Computed values

At the PBE level, a (10-10)-oriented film of Sc2Pb (thickness ≈ 9 Å, Hf substituted for the outermost Sc) shows a calculated band gap of 0.00 eV.
At the PBE level, the (11-20) facet of Mg2SSe [#160] (10.1-Å-thick slab) shows a calculated band gap of 2.92 eV.
At the PBE0@PBE level, the (0 1 0) facet of Cd4S3Se [#8] (8.5-Å-thick slab) shows a calculated band gap of 3.29 eV.
According to LDA, AlBN2 [#156] has a calculated band gap of 4.00 eV.
Experimentally, ZrO2 (P42/nmc) has a band gap of 5.8 eV (tetragonal). According to HSE06@PBE, ZrO2 [#137] has a calculated band gap of 6.06 eV.
At the PBEsol level, the (010) surface of Hg2ZnTe3 [Imm2] (6.9 Å film) shows a calculated band gap of 0.92 eV.
As measured, HfTiO4 (orthorhombic, Pbcn) has an optical gap of 3.42 eV (nanostructure, nanocrystalline sputtered film, allowed indirect transition, optical transmission). According to HSE06, HfTiO4 [#119] has a calculated band gap of 3.72 eV.
At the PBE level, the (0 1 0) facet of BaSrBi [#44] (10.6-Å-thick slab) shows a calculated band gap of 0.00 eV.
According to PBEsol+D3(BJ), the (100) surface of SnSiO4 [P-421m] (8.9 Å film) has a calculated band gap of 1.97 eV.
According to PBE, a (11-20) film of ScYN2 (about 8 Å thick) has a calculated band gap of 1.38 eV.
At the LDA level, SiGe5N8 [R-3m] shows a calculated band gap of 2.02 eV.
At the PW91 level, a (001)-oriented film of TiC (~9 Å thick) shows a calculated band gap of 0.00 eV.
According to PBEsol, the (1 0 0) facet of VMoNi4 [#12] (4.2-Å-thick slab) has a calculated band gap of 0.00 eV.
According to PBEsol, IrNiGe2 [#31] has a calculated band gap of 0.00 eV.
According to PBE, Hf4Ta3NbRe4 [#10] has a calculated band gap of 0.00 eV.
In the lab, AlGaO3 (alloy, R-3c) shows a band gap of 6.45 eV (film, XPS energy-loss onset). At the PBEsol level, the (100) surface of monoclinic AlGaO3 [C2/m] (20.9 Å film) shows a calculated band gap of 2.67 eV.
At the PBE level, Lu3AlO6 [#8] shows a calculated band gap of 3.41 eV.
At the r2SCAN level, LaY5Ta2O14 [#12] shows a calculated band gap of 4.04 eV.
When bulk Cd (P63/mmc) is measured, the band gap is 0 eV (a metal, no gap). According to PBE, the (0001) facet of hcp Cd [#194] (16.9-Å-thick slab) has a calculated band gap of 0.00 eV.
At the HSE06@PBE level, the (0 1 0) facet of YTlBr4 [#65] (10.5-Å-thick slab) shows a calculated band gap of 4.35 eV.
According to LDA, the (1 1 0) facet of CoRh [#123] (7.5-Å-thick slab) has a calculated band gap of 0.00 eV.
According to HSEsol, HfZrTi2O8 [Pm] has a calculated band gap of 5.06 eV.
At the r2SCAN level, Al2Ga2MgZnO8 [#44] shows a calculated band gap of 4.31 eV.
Experiment gives bulk GeTe (R3m) an optical gap of 0.8 eV (crystalline, approximate absorption edge, probably Burstein-shifted above the true gap). At the PBEsol level, the (11-20) facet of rhombohedral GeTe (10.4-Å-thick slab) shows a calculated band gap of 0.52 eV.
According to LDA (VWN), a (001) film of Au (about 12 Å thick, with Nb for the outermost Au) has a calculated band gap of 0.00 eV.
In the lab, bulk TlBr (CsCl type, Pm-3m) shows a band gap of 2.68 eV. At the PBE0@PBE level, the (001) surface of rock-salt TlBr [Fm-3m] (16.9 Å film) shows a calculated band gap of 3.96 eV.
At the HSE06@PBE level, the (111) surface of cubic SrF2 [Fm-3m] (10.2 Å film) shows a calculated band gap of 8.32 eV.
As measured, bulk Cu2O (Pn-3m) has a band gap of 2.1 eV (direct). At the LDA level, the (111) surface of Cu2O [Pn-3m] (7.5 Å film) shows a calculated band gap of 0.55 eV.
At the PBEsol+D3(BJ) level, the (11-20) facet of Ga2Al3Sb4As [#160] (8.7-Å-thick slab) shows a calculated band gap of 0.79 eV.
According to PBEsol, the (0 0 1) facet of anticotunnite Na2S (16.6-Å-thick slab) has a calculated band gap of 1.93 eV.
At the HSE06@PBE level, the (11-20) facet of CdZn2S2Se [#156] (7.9-Å-thick slab) shows a calculated band gap of 2.83 eV.
According to HSE06@PBE, HfZrO4 [#59] has a calculated band gap of 6.25 eV.